Computed values

m-ZrO2(010), 7.8 Å film
functional: r2SCAN
valence band maximum below the vacuum level: 3.80 eV

BiSb3Se2Te4, 2D form
functional: PBE
valence band maximum below the vacuum level: 5.11 eV

Li2O(111) in Fm-3m, 13.4 Å film
functional: r2SCAN
valence band maximum below the vacuum level: 4.14 eV

ordered In0.5Ga0.5Sb(100) in Pmn21, 8.9 Å film
functional: PBEsol
valence band maximum below the vacuum level: 4.60 eV

KF, film with its surfaces parallel to the (001) planes, about 14 Å thick
functional: r2SCAN
valence band maximum below the vacuum level: 6.34 eV

In4Ga4SeS3Te4, sheet
functional: HSE06@PBE
remark: doubtful
valence band maximum below the vacuum level: 5.77 eV

ordered Cd0.75Zn0.25Se0.5Te0.5(010) in Cm, 8.9 Å film
functional: HSE06@PBE
valence band maximum below the vacuum level: 5.98 eV

Ge(110) in Ia-3, 7.5 Å film, hydrogen-capped
functional: PW91
valence band maximum below the vacuum level: 4.49 eV

BiLiCl4 in C2/m, 2D form, 1 layer
functional: HSE06
valence band maximum below the vacuum level: 8.17 eV

Ge3C, (11-20) film, about 7 Å thick, with Sn for the outermost Ge
functional: PBE
valence band maximum below the vacuum level: 4.18 eV

roquesite (InCuS2), (110) facet, 7.9 Å film
functional: PBEsol
valence band maximum below the vacuum level: 4.99 eV
experiment: InCuS2 (I-42d): ionisation energy = 5.05 eV

ordered Sr0.5Ca0.5TiO3(100) in I-42m, 5.4 Å film
functional: r2SCAN
valence band maximum below the vacuum level: 5.80 eV

wolframite-type WMgO4(010), 17.3 Å film
functional: PBEsol
valence band maximum below the vacuum level: 6.95 eV

Be2CaCS(11-20) in P3m1, 6.9 Å film
functional: WC
valence band maximum below the vacuum level: 3.31 eV

galena (PbS), (001) facet, 8.8 Å film
functional: PBEsol
valence band maximum below the vacuum level: 4.43 eV
experiment: PbS (Fm-3m): ionisation energy = 5 eV (photoemission threshold)

ZnScInO4(11-20) in R3m, 8.5 Å film
functional: PBEsol
valence band maximum below the vacuum level: 5.39 eV

B2NAs(010) in C2/m, 6.6 Å film
functional: r2SCAN
valence band maximum below the vacuum level: 5.19 eV

BiSbI6 in R3, 2D form, 1 layer
functional: PBEsol+D3
valence band maximum below the vacuum level: 6.32 eV

GaInS3(10-10) in R32, 3.7 Å film
functional: vdW-DF-cx
valence band maximum below the vacuum level: 6.14 eV

BiGaSb6Se4Te8, 2D form
functional: PBE
remark: doubtful
valence band maximum below the vacuum level: 4.97 eV

BiY3O4Cl4, 2D form
functional: RPBE
remark: doubtful
valence band maximum below the vacuum level: 6.37 eV

MoS2, neutral missing Mo atom (v_Mo) in a sheet, 36-atom cell
functional: HSE06
valence band maximum below the vacuum level: 6.15 eV

PbBrI in R3m, 2D form, 3 layers
functional: rev-vdW-DF2
remark: doubtful
valence band maximum below the vacuum level: 6.34 eV

InSb, film with its surfaces parallel to the (110) planes, about 9 Å thick, with As for the outermost Sb
functional: PBEsol
valence band maximum below the vacuum level: 4.78 eV

SnSi3 in C2/m, (110) surface, 3.9 Å film, hydrogen-capped
functional: PBE0@PBE
valence band maximum below the vacuum level: 6.54 eV

GeSSe, 2D form
functional: HSE06
remark: doubtful
valence band maximum below the vacuum level: 5.90 eV

MgGeO3 in C2/m, (100) surface, 10.7 Å film
functional: LDA
valence band maximum below the vacuum level: 6.65 eV

GaAs(110), 22.0 Å film
functional: PBE
valence band maximum below the vacuum level: 4.79 eV
experiment: ionisation energy = 5.47 eV ((110) face)

SnGe in R-3m, (0001) surface, 14.1 Å film, hydrogen-capped
functional: PBE
valence band maximum below the vacuum level: 4.37 eV

ordered In0.5Ga0.5Se, 2D form
functional: PBE+D3(BJ)
valence band maximum below the vacuum level: 5.81 eV

ScInAlN3 in P3m1, (11-20) surface, 6.2 Å film
functional: PBE
valence band maximum below the vacuum level: 4.25 eV

B2NP(11-20) in R3m, 7.2 Å film
functional: PW91
valence band maximum below the vacuum level: 4.99 eV